Experiment gives EuZn2P2 (P-3m1) a saturation moment per atom of 1.36 μB (trigonal CaAl2Si2-type, single crystal, 2 K, SQUID magnetisation isotherm). r2SCANh gives EuZn2P2 (P-3m1) a total magnetic moment per atom of 1.40 μB/atom.
When GaAsO4 (P3121) is measured, the formation enthalpy is -240.6 kcal/mol (298 K). r2SCAN0 gives alpha-quartz-type gallium orthoarsenate (No. 152) a formation energy per atom of -1.70 eV/atom.
When CaMn2O4 (Pbcm) is measured, a = 3.155, b = 9.988, c = 9.677 Å (293 K, diffraction, on the paper's own axes). PBE0 predicts that marokite (CaMn2O4) has an a-axis length of 3.172 Å, a b of 9.988 Å and a c-axis lattice parameter of 9.655 Å.
Experiment gives TlBiTe2 (R-3m) a = 4.509, c = 23.13 Å (F5_1). BLYP gives thallium bismuth ditelluride (TlBiTe2) (No. 166) an a-axis length of 4.714 Å and a c-axis lattice parameter of 24.772 Å.
optB88-vdW predicts that SmCrO3 (Pnma) (remark: 4f levels left out) has a computed min. direct gap of 1.55 eV.
HSE predicts that orthorhombic iron ditelluride (structure from r2SCAN relaxation) has a computed min. direct gap of 1.47 eV.
When Na2SiO3 (Cmc21) is measured, a = 10.43, b = 6.02, c = 4.81 Å (diffraction, on the paper's own axes). B3LYP gives disodium metasilicate (Na2SiO3) (No. 36) an a-axis length of 10.562 Å, a b of 6.108 Å and a c-axis lattice parameter of 4.849 Å.
r²SCAN predicts that terbium orthophosphate (TbPO4) (No. 141) has a highest phonon frequency as q → 0 including the nonanalytic term of 1179 cm-1.